Simulation summary

| Formula | Space group | Case | Method | Remark | Result | measured |
|---|---|---|---|---|---|---|
| aluminum orthotantalate (AlTaO₄) | I4̄m2, No. 119 | -1% isotropic strain within the (001) plane | PBE | - | static permittivity 15.5 | - |
| Ge₃Ni₂Pt₂Si | Pm, No. 6 | - | MACE-MPA-0 (machine-learned potential) | without LO-TO splitting | top optical phonon 363 cm⁻¹ | - |
| Ba₂O₆TiZr | P4mm, No. 99 | +2% biaxial strain parallel to (001), zero out-of-plane strain | PET-OMAD-S (machine-learned potential) | - | energy relative to the unstrained cell 12.20 meV/atom; mean in-plane stress, positive in tension 6.783 GPa | - |
| BC8 elemental tin | - | - | PBE | - | density of states within about 0.2 eV of the Fermi level 0.253 states/eV per atom | - |
| BaPbO3 | Imma | -0.5% uniaxial strain along [100] | r2SCAN | - | volume 15.8 Å³ per atom | unstrained BaPbO3 (Imma): volume = 15.44 Å³/atom (diffraction) |
| rock-salt columbium carbide | Fm3̄m, No. 225 | +2.4% biaxial strain parallel to (001), zero out-of-plane strain | MEAM (force field) | - | lowest optical phonon at the zone centre (negative if imaginary) 503.8 cm⁻¹ | - |
| Ge3Sb4 | P63/m | - | PET-OMat-S (machine-learned potential) | - | shear modulus (Hill average) 8.59 GPa; Young's modulus (Hill average) 23.17 GPa; elastic constant C11 31.51 GPa; elastic constant C12 19.54 GPa; elastic constant C13 21.83 GPa; elastic constant C33 44.41 GPa | - |
| Rb2NiTe2 | Immm | - | r²SCAN+rVV10 | - | energy of formation -0.79 eV per atom | - |
| N₃NbTa₂ | P3, No. 143 | - | PBEsol | doubtful: the average over energy may be far from the value at the Fermi level itself, and can even change the other way | density of states within about 0.4 eV of the Fermi level 0.122 states/eV per atom | - |
| hexagonal GaInO₃ | P6₃/mmc, No. 194 | pressurized to 3 GPa | PBEsol | - | change in volume -1.530 % | - |
| Ge₂LaO₆Ta | C2/m, No. 12 | - | PBEsol | - | volume 14.7 Å³ per atom | - |
| ordered Si₀.₅Ge₀.₅ | R3̄m, No. 166 | -1% isotropic strain within the (0001) plane | GFN1-xTB (tight binding) | - | volume 22.7 Å³ per atom | - |
| GaAlP2 | P-4m2 | - | PBE | - | bulk modulus 77 GPa | - |
| tungsten triselenide (WSe₃) | P4̄2₁m, No. 113 | - | PET-OMAD-S (machine-learned potential) | doubtful: it relaxed to a cell whose proportions differ from the given one's by over 8% | volume 35.0 Å³ per atom | - |
| HgZnSSe | R3m | +1.5% biaxial strain in the (0001) plane | Stillinger-Weber (force field) | - | volume 24.4 Å³ per atom | - |
| titanium monosilicide (TiSi) | Cmmm, No. 65 | -3% isotropic strain within the (001) plane | optB88-vdW | - | density of states within about 0.2 eV of the Fermi level 0.553 states/eV per atom; energy relative to the unstrained cell 15.23 meV/atom; mean in-plane stress, positive in tension -5.737 GPa | - |
| MgSiO3 | Pmn21 | at 2 GPa | r2SCAN | - | volume 12.7 Å³ per atom | MgSiO3 (Pbca) at ambient pressure: volume = 10.41 Å³/atom (diffraction) |
| PbSr | Cmcm, No. 63 | - | PBE | - | volume 37.5 Å³ per atom | volume = 35.66 Å³/atom (diffraction) |
| Cl₂IPSc₂ | - | 2D form, biaxial strain ε∥ = +1.5% | PBEsol | - | calculated band gap 1.06 eV | - |
| ordered W₀.₅Mo₀.₅O₃ | - | 2D form, biaxial strain ε∥ = -3% | LAK | doubtful | ionization potential 8.07 eV | - |
| Ru7Pt3 | Amm2 | +1.2% uniaxial strain along [001] | PBEsol | - | longest distance from Pt to its first shell of neighbours 2.821 Å; mean transverse strain -0.310 % | - |
| AlCu₂Ta | P4mm, No. 99 | - | PBE | - | bulk modulus 150 GPa | - |
| hafnium(IV) selenide (HfSe₂) | - | 2D form | PBE | - | ionization potential 5.56 eV | - |
| rock-salt caesium bromide | - | - | r2SCAN | without LO-TO splitting | top optical phonon 74 cm⁻¹ | CsBr (Pm-3m): highest zone-centre phonon = 76.39 cm⁻¹ (measured phonon dispersion) |
| Ni₃Pd | Pmmn, No. 59 | without spin polarization | PBE | - | density of states within about 0.2 eV of the Fermi level 3.166 states/eV per atom; energy relative to the ferromagnetic start 82.73 meV per Ni atom | - |
| ordered Sc₀.₈₇₅In₀.₁₂₅N | C2/m, No. 12 | uniaxial strain ∥ [010]: +1.5% | LDA | - | hole mass (harmonic mean over directions) 0.370 m_e | - |
| 1T-titanium(IV) selenide | P3̄m1, No. 164 | - | PBE+D3(BJ) | - | volume 20.5 Å³ per atom | volume = 21.80 Å³/atom (diffraction) |
| Ti2NBr | P-6m2 | -2% biaxial strain in the (0001) plane | PBEsol | - | lattice constant a 3.004 Å; lattice constant c 6.518 Å; density 6.181 g/cm³; mean distance to the nearest neighbour 2.274 Å; shortest distance from Br to its first shell of neighbours 2.632 Å; longest distance from Br to its first shell of neighbours 2.632 Å | - |
| cubic PbZrO3 | Pm-3m | started as Pmmm | LDA | doubtful: it includes the strain energy of another functional's geometry | energy of formation -2.82 eV per atom | - |
| AlGa₂P₃ | I4̄m2, No. 119 | constrained to the Ga₂AlAs₃ lattice | PBE | - | elastic constant C33 86.45 GPa; elastic constant C44 50.07 GPa; Poisson's ratio (Hill average) 0.119; longitudinal speed of sound in a polycrystal 5.712 km/s; transverse speed of sound in a polycrystal 3.758 km/s; elastic Debye temperature 426.5 K | - |
| CdSnGe2O7 | C2 | - | MACE-MPA-0 (machine-learned potential) | - | bulk modulus 123 GPa | - |
| CN₂Nb₄Ta₂ | C2, No. 5 | uniaxial strain ∥ [001]: +0.5% | PET-OMat-S (machine-learned potential) | - | volume 13.8 Å³ per atom | - |